According to PBE, a thin (11$\bar{2}$0)-oriented layer of Al$_{4}$P$_{2}$S$_{3}$ (~8 Å thick, indexed on the ordered crystal's axes) has a work function of 5.50 eV. At the rev-vdW-DF2 level, a (010)-oriented surface of TiNbSi$_{2}$ [Immm, No. 71] (t$_{film}$ = 8.9 Å) shows a work function of 4.06 eV. At the r2SCAN+D3(BJ) level, a (10$\bar{1}$1)-oriented surface of Li$_{3}$Al$_{2}$ [R$\bar{3}$m, No. 166] (t$_{film}$ = 11.1 Å) shows a work function of 3.30 eV. According to PBE, a (010)-oriented surface of ordered Ta$_{0.5}$Nb$_{0.5}$P$_{2}$ [Cm, No. 8] (t$_{film}$ = 9.9 Å) has a work function of 4.48 eV. According to PBEsol, a (110)-oriented surface of B1 CdS (t$_{film}$ = 5.7 Å) has a work function of 5.00 eV. Measurements on CdS (wurtzite, P63mc) find a work function of 4.4 eV (n-type). At the PBEsol level, a thin (110)-oriented layer of LiAg (thickness of about 11 Å, with substitution of the outermost Li by Y) shows a work function of 3.01 eV. At the r2SCAN+rVV10 level, a free-standing 2D crystal of 2H graphite (C) (N = 2 layers) (remark: doubtful) shows a work function of 4.32 eV. Measurements on C (graphene, P63/mmc) find a work function of 4.34 eV (monolayer, film). According to PBE, a (010)-oriented surface of TiVSi$_{4}$ [P2$_{1}$/m, No. 11] (t$_{film}$ = 7.1 Å) has a work function of 4.49 eV. At the PBEsol level, the (110) surface of L10 CoNi [P4/mmm] (6.9 Å film) shows a work function of 4.86 eV. According to PBEsol, the (11-20) surface of Ni2AsBi [P-6m2] (7.6 Å film) has a work function of 4.57 eV. At the PBEsol level, a thin (010)-oriented layer of CoFe (approximately 12 Å thick, {110} in cubic notation) shows a work function of 5.02 eV. At the r2SCAN level, a (010)-oriented surface of Ti$_{4}$CN$_{3}$ [C2/m, No. 12] (t$_{film}$ = 4.5 Å) shows a work function of 3.47 eV. At the WC level, a (0001)-oriented surface of VAlBi [P3$_{1}$12, No. 151] (t$_{film}$ = 12.1 Å) (remark: doubtful) shows a work function of 4.05 eV. According to LDA, a thin (100)-oriented layer of WGeSi (thickness of about 8 Å, with substitution of the outermost Ge by Pt) has a work function of 5.14 eV. According to r2SCAN, a (110)-oriented surface of HfPtBi [I4mm, No. 107] (t$_{film}$ = 9.7 Å) has a work function of 3.97 eV. At the LDA level, a thin (100)-oriented layer of VO$_{2}$ (approximately 11 Å thick) shows a work function of 6.18 eV. According to PW91, a (110)-oriented surface of B33 ZrNi [Cmcm, No. 63] (t$_{film}$ = 9.4 Å) has a work function of 2.30 eV. According to PBE, the (11-20) surface of InBP2 [P3m1] (5.5 Å film) has a work function of 4.93 eV. According to PBE, a (010)-oriented surface of ZrNiSi$_{2}$ [Pmn2$_{1}$, No. 31] (t$_{film}$ = 11.4 Å) has a work function of 3.41 eV. At the LDA level, the (001) surface of ZrSi2 [Cmcm] (5.5 Å film) shows a work function of 4.52 eV. Experimentally, ZrSi2 (Cmcm) has a work function of 3.95 eV. At the r2SCAN level, a thin (100)-oriented layer of TaAl$_{3}$ (approximately 8 Å thick) shows a work function of 4.41 eV. According to PBE, a (110)-oriented surface of rock-salt LaSe (t$_{film}$ = 17.0 Å) has a work function of 2.17 eV. According to PBEsol, a (100)-oriented surface of β-tin-type InSb [I$\bar{4}$m2, No. 119] (t$_{film}$ = 8.7 Å) has a work function of 4.37 eV. Experiment gives InSb (zinc blende, F-43m) a work function of 4.77 eV. At the PW91 level, a (001)-oriented surface of TaNb$_{2}$C$_{3}$ [I4/mmm, No. 139] (t$_{film}$ = 6.7 Å) shows a work function of 3.58 eV.